First-principles data

amorphous InGaZnO4, O atom (neighbours Ga at 1.88 Å (which has 4 O), Ga at 1.97 Å (5 O), Zn at 2.05 Å (4 O), Zn at 2.07 Å (4 O)), pristine, quenched model 4, 1 eV broadening, energies calibrated against the measured ZnO peak | LAK with a full core hole on r2SCAN geometries (remark: not checked against measurements; a learned potential made the glass) | O K-edge absorption cross section at the 1st of 2 peaks: 1.44 Mb | O K-edge XANES peak height (absolute cross section, 2nd of 2 peaks): 0.56 Mb
Cu [Fm-3m], B trapped at a vacancy, B next to 12 Cu, including the vacancy's formation, B taken from B2H6 with release of H2 | RPBE on rescaled r2SCAN geometries (remark: not checked against measurements) | dissolution energy neglecting zero-point vibrations: 2.13 eV | zero-point-corrected dissolution energy (zero-point term from r²SCAN): 1.72 eV
[Ge(C3H2O4)(OH)3(H2O)]− in water, distorted octahedral, singlet, ligand bound by 2 carboxyl O; ligand, in any protonation state: malonate | ωB97M-V/SMD//B3LYP-D4 with no outer waters | ε_HOMO: -10.093 eV | lowest unoccupied molecular orbital (LUMO) energy (state may be diffuse): 0.687 eV | implicit solvation energy: -293.7 kJ/mol | molecular dipole moment referenced to the center of mass: 7.10 D
H-terminated Si0.5Ge0.5(100)-(2×1) with one H per dimer atom, etch step (*Si)SiH3 + *Ge-H → *Si + *Ge + SiH4(g) (SiH4 leaving, with a neighbour's H; once the site has reacted with 2 H2), Si site with initial bond lengths Si–H 1.48, 1.48, 1.49 Å and Si–Si 2.35 Å, 2.35 Å bond cleaved, 1.22 nm² cell | rev-vdW-DF2//r2SCAN+rVV10 (remark: r2SCAN+rVV10 missed its lab check on desorption; may include the relief of strain in an etched pit; one random arrangement of the alloy) | reaction energy to separated products: 1.11 eV | E_des of the gaseous product: 0.27 eV
gas-phase dissociation Ti(tBu)Cl3 → TiCl3 + tBu | ωB97M-V//ωB97X-D3(BJ) (remark: not checked against measurements) | bond dissociation energy D_0: 1.84 eV
Ga_S defect in a free-standing 2H-WS2 monolayer | rev-vdW-DF2 | preferred charge state when the Fermi level lies at the middle of the band gap: 0.00 e
XeF2 adsorbate on the clean (110) surface of molybdenum, coverage 0.89 per nm², reacted: split into Xe (on Mo) and 2 × F (on Mo), 2 Xe-F bonds opened | rev-vdW-DF2 | min. d(F–Mo), adsorbate F to surface Mo: 2.14 Å
MoOCl* → MoO* + Cl* on the Mo/N-terminated β-Mo2N(001) surface | harmonic transition-state theory on optB88-vdW//rev-vdW-DF2 (remark: the same calculation in rev-vdW-DF2 missed its lab check on barriers; the saddle has no imaginary mode on a rigid slab) | decadic logarithm of the forward rate coefficient in s⁻¹ at 200 °C: 2.0 | decadic logarithm of the forward rate coefficient in s⁻¹ at 300 °C: 4.0 | decadic logarithm of the forward rate coefficient in s⁻¹ at 400 °C: 5.3 | base-10 logarithm of the per-site reverse rate constant in s⁻¹ at 300 °C and unit coverages: 11.2
wurtzite Al0.75Sc0.25N doped with 16.7% Gd on the cation sites, zero stress, single Al28Sc12Gd8N48 SQS, monodomain state | DFT (LDA) (remark: the same calculation in r2SCAN+rVV10 missed its lab check) | 33 component of the piezoelectric strain tensor d: 30.9 pm/V | 31 component of the piezoelectric strain tensor d: -12.1 pm/V | 15 component of the piezoelectric strain tensor d: -4.2 pm/V | effective piezoelectric coefficient d33,f of a clamped film along c: 14.02 pm/V
gas-phase dissociative ionization e⁻ + GaHMe2 → GaMe2 + H⁺ + 2 e⁻ | PBE0-D3(BJ)//ωB97X-D3(BJ) (remark: not checked against measurements) | thermochemical threshold Eth(0 K): 16.92 eV
Si(111) with one H on each top Si atom, etch step (*Si)SiF3 + H2O2(g) → *Si(OH) + SiF3(OH)(g) (H2O2 breaking the last Si-Si back bond; once the site has reacted with 2 HF), simulation cell with a 1.15 nm² cross-section parallel to the surface | transition-state theory on HSE06-D3(BJ)//r2SCAN+rVV10 (remark: r2SCAN+rVV10 missed its lab check on barriers; a lower path may exist) | log10 of the reaction rate per free site (s⁻¹) from the gas at 1 Torr and 25 °C: -13.4 | log10 of the reaction rate per free site (s⁻¹) from the gas at 1 Torr and 250 °C: -6.8 | log10 of the reaction rate per free site (s⁻¹) from the gas at 1 Torr and 600 °C: -3.1 | log10 of the rate constant (s⁻¹) from the adsorbed state at 25 °C: -6.5 | log10 of the rate constant (s⁻¹) from the adsorbed state at 250 °C: 1.3
Al [Fm-3m], freestanding (111) thin film (t = 1.84 nm), 8 monolayers | DFT-r2SCAN | N(EF): 0.349 states/(eV atom)
SrRh2P2 (strontium rhodium phosphide) [I4/mmm] | DFT-r2SCAN | cell length a: 3.928 Å | cell length c: 11.965 Å; vs expt.: a = 3.937, c = 11.715 Å (single crystal, 297.9 K, single-crystal X-ray diffraction)
amorphous Si44N62H26 (a model of SiN:H at 20 at.% H concentration), reaction Si-H + H2 → Si-H + H2 of one molecule with one Si-H bond, one representative 1.45 Å bond, attacked Si coordinated by 1 H and 3 N, leaving H by 1 Si | r2SCAN+rVV10 (remark: this method missed its lab check on reaction energies; the glass is a bond-switching model; an exchange, so it measures only a rearrangement of the glass) | change in Gibbs free energy for reaction plus byproduct release to the gas at 1 bar per gaseous species and 25 °C: 0.00 eV | change in Gibbs free energy for reaction plus byproduct release to the gas at 1 bar per gaseous species and 400 °C: 0.00 eV | change in Gibbs free energy for reaction plus byproduct release to the gas at 1 bar per gaseous species and 900 °C: 0.00 eV
reaction SiCl2* → SiCl* + Cl* on Si-terminated ZrSi2(021) (axes c < a < b) | harmonic transition-state theory on RPBE//rev-vdW-DF2 (remark: the saddle is mainly another motion than the bond's breaking) | decadic logarithm of the forward rate coefficient in s⁻¹ at 200 °C: 9.1 | decadic logarithm of the forward rate coefficient in s⁻¹ at 300 °C: 9.6 | decadic logarithm of the forward rate coefficient in s⁻¹ at 400 °C: 10.0 | base-10 logarithm of the per-site reverse rate constant in s⁻¹ at 300 °C and unit coverages: 3.0 | log10 of the reaction probability per incident gas molecule at 300 °C: 0.0
WO2Cl2 + HCl → WO(OH)Cl3 (addition, gas phase) | ωB97X-D3(BJ) | Hirshfeld charge at the W center of the product: 0.74 e